First-principles data

According to hybrid DFT (HSE06), Li₂CoCr₂O₆ (C2/m) has a largest absolute integrated magnetization in any Cr atomic sphere of 2.11 Bohr magnetons.
Experimentally, CaMnO3 (perovskite, Pnma) has an ordered moment of 2.6 μB (for Mn, neutron diffraction). At the hybrid DFT (HSE06) level, CaMnO3 (R-3) shows a largest absolute integrated magnetization in any Mn atomic sphere of 2.66 Bohr magnetons.
At the hybrid DFT (HSE06) level, Cu₃Fe₄AmO₁₂ (Im-3) shows a largest absolute integrated magnetization in any Am atomic sphere of 5.59 Bohr magnetons and a largest absolute integrated magnetization in any Fe atomic sphere of 3.97 Bohr magnetons.
According to hybrid DFT (HSE06), CrCmTeO6 (P-31c) has a magnitude of the largest Cm magnetic moment within an atomic sphere of 6.49 Bohr magnetons and a largest absolute integrated magnetization in any Cr atomic sphere of 2.45 Bohr magnetons.
At the hybrid DFT (HSE06) level, NH₄Fe(HAsO₄)₂ (P-1) shows a largest absolute integrated magnetization in any Fe atomic sphere of 4.07 Bohr magnetons.
According to hybrid DFT (HSE06), RbMoBr₃Cl₃ (Cm) has a largest absolute integrated magnetization in any Mo atomic sphere of 0.72 Bohr magnetons.
According to hybrid DFT (HSE06), Pr2Ir2O7 (Fd-3m) (remark: 4f moments left out) has a largest absolute integrated magnetization in any Ir atomic sphere of 0.53 Bohr magnetons.
At the hybrid DFT (HSE06) level, ZrV3O9 (Cc) shows a largest absolute integrated magnetization in any V atomic sphere of 0.64 Bohr magnetons.
According to hybrid DFT (HSE06), Nd₂Cu₂O₅ (Pbam) (remark: 4f moments left out) has a largest absolute integrated magnetization in any Cu atomic sphere of 0.68 Bohr magnetons.
According to hybrid DFT (HSE06), CoRuF₅ (C2/c) has a largest absolute integrated magnetization in any Co atomic sphere of 2.62 Bohr magnetons and a largest absolute integrated magnetization in any Ru atomic sphere of 0.66 Bohr magnetons.
According to hybrid DFT (HSE06), BaCaFeF₇ (P2/c) has a largest absolute integrated magnetization in any Fe atomic sphere of 4.05 Bohr magnetons and a largest absolute integrated magnetization in any F atomic sphere of 0.12 Bohr magnetons.
According to hybrid DFT (HSE06), RbCeSn2Br8 (P-1) has a largest absolute integrated magnetization in any Ce atomic sphere of 0.99 Bohr magnetons.
At the hybrid DFT (HSE06) level, Li₄MgCo₃O₈ (C2/m) shows a largest absolute integrated magnetization in any Co atomic sphere of 0.98 Bohr magnetons.
At the hybrid DFT (HSE06) level, LaCe3Pm2N6 (C2/m) (remark: 4f moments left out) shows a largest absolute integrated magnetization in any Ce atomic sphere of 0.78 Bohr magnetons.
According to hybrid DFT (HSE06), Cs₂Zn₃RhF₁₂ (R-3m) has a largest absolute integrated magnetization in any Rh atomic sphere of 0.63 Bohr magnetons.
As measured, Ba2IrO4 (I4/mmm) has an ordered moment of 0.34 μB (for Ir, muon spin rotation). At the hybrid DFT (HSE06) level, Ba₂IrO₄ (I4/mmm) shows a largest absolute integrated magnetization in any Ir atomic sphere of 0.48 Bohr magnetons and a largest absolute integrated magnetization in any O atomic sphere of 0.15 Bohr magnetons.